Computed values

- Mn₂PtAl₃ in Pmmm, spins 90° spiral: LDA total magnetic moment per atom 0.0 μ_B/atom
- ordered Ta₀.₂₅Nb₀.₇₅N in Cm: GGA-PBEsol volume per atom 10 Å^3/atom
- HfPt₂S₂Se₄ in Cm: HSE06+D3 density 7.964 g/cm3, average nearest-neighbor distance 2.467 angstrom, a-axis length 18.32 angstrom, b-axis length 3.655 angstrom, c-axis length 5.908 angstrom, angle β between the conventional lattice vectors a and c 90.89 °
- MnZn₂ in P4/mmm: GGA-PBEsol (remark: not the ground state) polycrystalline P-wave velocity 4.571 km s⁻¹, vt (polycrystal) 2.491 km s⁻¹, Debye temperature derived from elastic moduli 327.7 K
- In₃Na₂TiO₆ in C2/m: EV93 total magnetic moment per atom 0.1 μ_B/atom
- cotunnite hafnium oxide: B3LYP calculated minimum direct energy gap 5.378 eV; vs measured: HfO2 (monoclinic, P21/c): smallest direct gap = 5.61 eV (powder, 300 K, diffuse reflectance)
- Mo₂Co in I4/mcm: SevenNet-0 (machine-learned potential) (remark: without LO-TO splitting) highest optical phonon frequency at Γ 255 cm-1
- Bi3NbO7 in C2221, +2.4% biaxial strain in the (010) plane: evGW0@r2SCAN calculated minimum direct energy gap 3.123 eV
- ZrNb₄ in C2/m: MACE-MPA-0 (machine-learned potential) (remark: doubtful: it relaxed to a cell whose proportions differ from the given one's by over 8%) volume per atom 19 Å^3/atom
- C₂H₂BClF₃N in P1̄, at 1.5 GPa: r2SCAN+D3(BJ)-ATM (remark: doubtful) hole eff. mass (directional harmonic avg.) 4.278 m_0
- TiTaRe₄ in F4̄3m: GGA-PBEsol heat of formation -0.1 eV per atom
- L12 VIr₃: PBEsol+DMFT largest screened d-shell local moment in the paramagnetic phase 0.120 μB, largest instantaneous d-electron local moment 1.812 μB, mass enhancement factor 1.092
- Co₃AgCu₄ in Cm, +2.25% shear strain between [100] and [010]: EAM (force field) strain energy Es 0.612 meV per atom, shear stress 0.697 GPa
- NaBiSTe in R3m: HSE heat of formation -0.7 eV per atom
- Si2H12B2N2 in P21/c: r2SCAN+rVV10 (remark: doubtful) hole eff. mass (directional harmonic avg.) 2.550 m_0
- Hf₂NbC₂N in Imm2: MS-PBEl near-Fermi-level density of states (DOS, window half-width ≈ 0.2 eV) 0.278 states/eV per atom
- RhCu₂Al₄ in Cmmm: HSE bulk modulus 135 GPa
- NbCo4Al5 in P4/mmm: GGA-PBEsol heat of formation -0.5 eV per atom
- ZrWV₂C₄ in C2/m: r²SCAN bulk modulus 284 GPa
- RaN₂ in C2/c, +1.5% biaxial strain in the (010) plane: TASK near-Fermi-level density of states (DOS, window half-width ≈ 0.2 eV) 0.610 states/eV per atom
- ordered In₀.₅Ga₀.₃₇₅Al₀.₁₂₅As in P4̄m2, on the lattice of In4Ga3AlSb8: GGA-PBEsol (remark: doubtful) Im(ñ) at 589 nm 1.995, optical constant n at 193 nm 0.820
- Ti₄GaC₂O in P6̄m2: HSE volume per atom 12 Å^3/atom
- BeMn3Te4 in P-4m2, on the lattice of BeZn3Te4: GGA-PBEsol near-Fermi-level density of states (DOS, window half-width ≈ 0.2 eV) 0.510 states/eV per atom, spin polarization near the Fermi level -45.50 %, largest atomic spin magnetic moment 4.121 μB
- CoLa₂C₂ in I4/mmm: PBEsol+SOC near-Fermi-level density of states (DOS, window half-width ≈ 0.2 eV) 0.798 states/eV per atom, largest atomic spin magnetic moment 0.310 μB, maximum on-site orbital magnetic moment (absolute value) 0.010 μB
- AlB2-type scandium diboride: revTPSS calculated band gap Eg 0.0 eV; vs measured: band gap = 0 eV (a metal, no gap)
- Ta₃V₄ in I4/mmm: GGA-PBEsol near-Fermi-level density of states (DOS, window half-width ≈ 0.2 eV) 1.611 states/eV per atom, G_Hill 48.21 GPa, Hill-averaged Young's modulus 133.9 GPa, elastic constant C11 288.0 GPa, elastic constant C12 154.9 GPa, elastic constant C13 156.7 GPa
- TaWMoS₆ in Cm, -2% biaxial strain in the (001) plane: LDA near-Fermi-level density of states (DOS, window half-width ≈ 0.2 eV) 0.312 states/eV per atom
- LiZn₂ScO₄ in Aem2: AM05 calculated band gap Eg 2.8 eV
- AgSbO₂ in R3̄m: HSE calculated band gap Eg 0.0 eV
- MnCoPd₂Ni₂ in P2/m: BLYP total magnetic moment per atom 1.2 μ_B/atom
- LiH₄PCO₃ in P2₁/c, +2.4% uniaxial strain along [010]: SevenNet-0+D3(BJ) (machine-learned potential) strain energy Es 0.613 meV per atom, tension-positive uniaxial stress 0.896 GPa
- ordered Mg₀.₄Zn₀.₆S₀.₄Te₀.₆ in R3m: GGA-PBEsol electron effective mass m* 0.17 m_0